- C15 MgZn₂, started as R32: r2SCAN formation energy per atom -0.15 eV per atom; vs experimental value: MgZn2 (P63/mmc): formation enthalpy = -32.7 kJ/mol, or -0.113 eV/atom (298 K, tin solution calorimetry)
- indium sesquioxide (P3̄m1, trigonal): SevenNet-0 (machine-learned potential) formation energy per atom -1.47 eV per atom; vs experimental value: In2O3 (Ia-3): formation enthalpy = -930.9 kJ/mol, or -1.93 eV/atom (298 K)